DFT results

- CrB-type YGe (No. 63): PBE volume 22.9 Å³/atom
- trigonal GaCaLiAs2 (No. 156), -2.4% biaxial strain in the (0001) plane: PBE volume 21.2 Å³/atom
- tetragonal Ni2KPBr (No. 107), at 2 GPa: WC volume 18.4 Å³/atom
- monoclinic Ge5SiN8 (No. 6), at 5 GPa: PBE volume 12.2 Å³/atom
- orthorhombic NbTi2N3 (No. 69): PBEsol volume 9.7 Å³/atom
- β-tin nitride, started as P63: r2SCAN volume 16.7 Å³/atom
- arsenolite (arsenic trioxide): r2SCAN+D3(BJ) volume 16.2 Å³/atom [expt.: volume 16.97 Å³/atom (295 K, diffraction)]
- tetragonal lanthanum oxyfluoride: revPBE volume 16.8 Å³/atom [expt.: volume 16.32 Å³/atom (diffraction)]